Q: What does r²SCAN+rVV10 give for a (1 0 0) slab of (C2H6)(CH4)(HCl)2(PCl2F) (P1)?
A: The γ_surf is 0.09 J m⁻².

Task: estimate the time-dependent r²SCAN result for BeS2 (Pa-3).
Answer: energy of the dominant peak in the electron energy-loss spectrum from time-dependent DFT 22.4 eV

Task: estimate the HSE06 result for Ti3Po2O10 (P-4m2).
Answer: magnetic moment 0.00 μB/atom

Task: estimate the r2SCAN result for TiNbS3 (P3m1).
Answer: theoretical density 4.27 g/cc, energy relative to competing phases 108 meV per atom, atomization energy per atom 5.41 eV per atom and DOS(EF) 0.23 per eV per atom

Task: estimate the Meep, on r²SCAN+rVV10 result for Nb5SiSb2 (I4/mcm).
Answer: image contrast of the mask's dense lines 97.0 % and two-pitch best-focus delta of the mask 5.2 nm

Q: What does r2SCAN give for Zr5Al3C (P63/mcm)?
A: The magnetic moment is 0.00 μB/atom.

Task: estimate the Boltzmann equation in r²SCAN+U, with Nb's mass set to 181 result for Nb2V4O9 (P-3c1) (temperature: 300, grain: 50, mass of: Nb, mass: 181.0).
Answer: average frequency-normalised phonon broadening at room temperature from Boltzmann transport in r2SCAN+U with a modified mass for one element 1.78 %, coherence fraction κC/κL at room temperature (r2SCAN+U, BTE, one element's mass changed) 4.94 %, four-phonon scattering fraction for heat-carrying phonons at room temperature (BTE, r2SCAN+U, one element's mass changed) 6.3 % and κ-weighted median phonon MFP at room temperature with mass substitution on one element (Boltzmann transport, r2SCAN with Hubbard U) 91.1 nm

Q: What does r²SCAN+U give for columbite-type MgV2O6 (Pbcn)?
A: The V/N is 10.1 Å³/atom.
Measurements on MgV2O6 (C2/m) find a volume of 11.28 Å³/atom (diffraction).

Task: estimate the HSE06 result for Sn16Te7O40 (P1).
Answer: calculated bandgap 0.51 eV

Q: What does r2SCAN give for Y2CrO6 (P42/nnm)?
A: The calculated bandgap is 2.58 eV.

Task: estimate the r2SCAN result for Ta9Fe21Al10 (P4/nmm).
Answer: formation energy from the elements -0.27 eV per atom

Q: What does r2SCAN give for Li5MgZnAs3 (Cm)?
A: The V/N is 16.8 Å³/atom.

Q: What does r²SCAN+U give for K2NiO3 (Cmcm)?
A: The V/N is 17.6 Å³/atom.

Task: estimate the r²SCAN+rVV10 result for BiHgSe (P-3m1).
Answer: magnetic moment 0.00 μB/atom

Q: What does r²SCAN+rVV10 give for BaCa4Se5(10-17) surface (R-3m)?
A: The γ_surf is 0.62 J m⁻².

Task: estimate the PBE0, of the electrons alone, at long wavelengths result for AcZrNbO6 (P312).
Answer: Δn 0.160 and real part of the refractive index 1.975